Crystal, Space group, Case, Theory, Remark, Volume per atom [Å³/atom], experimental value
Cl1 Cs1 I2 Sn1, #123, pressurized to 2 GPa, DFT-PBEsol, -, 38.7, -
zinc blende AlP, -, -0.8% biaxial strain parallel to (110), DFT-PBE, -, 20.6, -
Ag2 Au1 Co1, #25, -, optB88-vdW, -, 16.2, -
Au1 Pd3, #139, -, PET-OMat-S (machine-learned potential), -, 15.9, -
Mg2 O6 Si1 Sn1, #146, +2.25% biaxial strain parallel to (10-10), rigid-ion Morse (force field), -, 10.6, -
2H-WSe2, P63/mmc, -1% uniaxial strain along [1-100], PBE+D3(BJ), -, 19.7, unstrained WSe2 (P63/mmc): volume = 20.26 Å³/atom (diffraction)
Nb3W3C2N4, Cm, +2.25% biaxial strain in the (001) plane, SevenNet-0 (machine-learned potential), -, 10.9, -
wurtzite AlSb, #186, +1.2% biaxial strain parallel to (11-20), MACE-MPA-0 (machine-learned potential), -, 30.4, unstrained AlSb (F-43m): volume = 28.86 Å³/atom (diffraction)
In1 O6 Sr2 V1, #123, -, DFT-PBE, -, 13.2, -
As3 Ga2 P1 Sb2, #6, -, DFT-PBEsol, -, 25.6, -
Al1 Bi1 O3, #148, -, MACE-MPA-0+D3(BJ) (machine-learned potential), doubtful: it relaxed to a cell whose proportions differ from the given one's by over 8%, 13.9, -
Bi2 La1 Li3, #164, +1% biaxial strain parallel to (0001), PET-OMat-S (machine-learned potential), -, 25.1, "unstrained Bi2 La1 Li3 (P-3m1): volume = 24.06 Å³/atom (200 K, diffraction)"